Q: What does DFT (r2SCAN) give for tetragonal AgCuAl$_2$Te$_4$ (silver copper aluminum telluride) (space group I$\bar{4}$, no. 82) (+1% biaxial strain in the (100) plane)?
A: The lowest ω$_{opt}$(Γ) (< 0 if imaginary) is 45.16 cm^-1, the ε$_∞$ (isotropic average) is 8.182 and the polarization-averaged long-wavelength refractive index is 2.860.

In the lab, IrF3 (R-3c) shows a formation enthalpy of -1013 kJ/mol for Ir2F6, or -1.312 eV/atom (0 K).
Task: estimate the DFT (r2SCAN) result for rhombohedral iridium trifluoride (space group R$\bar{3}$c, no. 167).
Answer: formation enthalpy -1.52 eV/atom

Task: estimate the DFT (PBEsol) result for monoclinic SrSnSe$_2$ (strontium tin selenide) (space group Cm, no. 8).
Answer: mean atomic volume 28.6 Å3/atom

Q: What does DFT (r2SCAN) give for monoclinic Ca$_2$Zn$_2$SeS$_3$ (space group C2, no. 5)?
A: The average electron effective mass is 0.28 m_0.

Q: What does DFT (PBEsol) give for monoclinic Rb$_2$SrCd$_2$S$_4$ (rubidium strontium cadmium sulfide) (space group C2/m, no. 12)?
A: The mean atomic volume is 27.9 Å3/atom.

Q: What does DFT (PBEsol) give for ZrIr2Ga (space group I4/mmm)?
A: The mean atomic volume is 15.6 Å3/atom.

Task: estimate the HSEsol result for tetragonal sodium zinc arsenate (space group I$\bar{4}$, no. 82) (+2% uniaxial strain along [100], other dimensions held).
Answer: calculated smallest direct gap 5.086 eV

Q: What does DFT (r2SCAN) give for Al2NP (space group Pmn21) (-1% biaxial strain in the (001) plane)?
A: The lowest ω$_{opt}$(Γ) (< 0 if imaginary) is 107.5 cm^-1, the mean phonon thermal conductivity κ$_{ph}$ at a temperature of 300 K is 40.24 W/m-K and the average lattice thermal conductivity of the isotopically pure crystal at 300 K is 40.25 W/m-K.

Q: What does HISS give for tetragonal ordered In$_{0.8}$Al$_{0.2}$Sb (space group I$\bar{4}$m2, no. 119) (+0.75% shear strain between [110] and [001])?
A: The calculated smallest direct gap is 1.058 eV, the strain energy is 0.213 meV per atom and the tangential stress is 0.273 GPa.

In the lab, PbHfO3 (perovskite, Pbam) shows a band gap of 3.4 eV (optical measurement).
Q: What does HSE12s give for rhombohedral lead hafnate (space group R3m, no. 160)?
A: The calculated smallest direct gap is 4.277 eV.

Task: estimate the hybrid DFT (HSE06) result for monoclinic In$_3$GaAs$_3$Sb (space group Pm, no. 6).
Answer: mean atomic volume 28.7 Å3/atom

In the lab, ZrSi2 (Cmcm) shows a volume of 16.71 Å³/atom (diffraction).
Q: What does mBEEF give for C49 zirconium disilicide?
A: The mean atomic volume is 16.5 Å3/atom.

Q: What does DFT (PBEsol) give for rhombohedral AgAuSrSnCl$_6$ (space group R3, no. 146)?
A: The mean atomic volume is 28.0 Å3/atom.

Q: What does hybrid DFT (HSE06) give for CaNi2B2 (space group C2/c)?
A: The calculated band gap E$_g$ is 0.00 eV.

Task: estimate the r2SCAN+SOC result for Pt2PdZn4 (space group I4/mmm).
Answer: formation enthalpy -0.51 eV/atom

Task: estimate the r2SCAN+D3(BJ) result for 1T-vanadium diselenide (space group P$\bar{3}$m1, no. 164) (-2% uniaxial strain along [0001]).
Answer: net magnetization 0.36 Bohr magnetons per atom

Task: estimate the hybrid DFT (HSE06) result for monoclinic Cu$_2$Ga$_2$SeTe$_3$ (space group C2, no. 5) (-3.6% biaxial strain in the (001) plane).
Answer: mean atomic volume 25.2 Å3/atom

Q: What does DFT (r2SCAN) give for Zn6S3Se2Te (space group P31m)?
A: The mean atomic volume is 22.0 Å3/atom.

Q: What does r2SCAN+rVV10 give for rhombohedral HgGa$_4$P$_4$Se (space group R3m, no. 160) (remark: doubtful: it includes the strain energy of another functional's geometry)?
A: The formation enthalpy is -0.43 eV/atom.

Task: estimate the MACE-MPA-0+D3(BJ) (machine-learned potential) result for alpha-Bi$_2$SeO$_5$ (space group Aem2, no. 39) (+1.6% uniaxial strain along [001], other dimensions held).
Answer: strain energy 1.498 meV per atom and uniaxial normal stress (compression negative) 1.843 GPa

Q: What does PET-MAD-S 1.6 (machine-learned potential) give for Sc2HfN2 (space group R-3m) (remark: without LO-TO splitting)?
A: The top zone-centre optical mode is 521 cm^-1.

Q: What does DFT (PBEsol) give for Sr2ScO3Cl (space group P4/nmm) (+1.5% uniaxial strain along [110]) (remark: without LO-TO splitting)?
A: The top zone-centre optical mode is 653 cm^-1.

In experiments on S (R-3) at ambient pressure, the volume is 24.10 Å³/atom (diffraction).
Q: What does DFT (LDA) give for cyclohexasulfur (sulphur) (at 2 GPa)?
A: The mean atomic volume is 18.8 Å3/atom.

Q: What does vdW-DF3-opt2 give for LaPt2Al2 (space group P4/mmm)?
A: The calculated band gap E$_g$ is 0.00 eV.